Simulation summary

At the DSH level, Sr2SiS4 (P21/m, monoclinic) shows a calculated band gap Eg of 4.81 eV. Measurements on it find an optical gap of 4.35 eV (roughly, the onset of absorption, at an unstated temperature, by diffuse reflectance, on a powder). According to DFT (PBEsol), Hf2ZrAlC4 (Pmmm, orthorhombic) has a Debye temperature ΘD from the average sound velocity of 550.5 K. At the WC level, Ti2Mo2Ru (I4/mmm, tetragonal) shows a calculated band gap Eg of 0.00 eV. According to DFT (PBEsol), Cs2SnHgI6 (R-3, rhombohedral) has a volume per atom of 43.2 Å3/atom.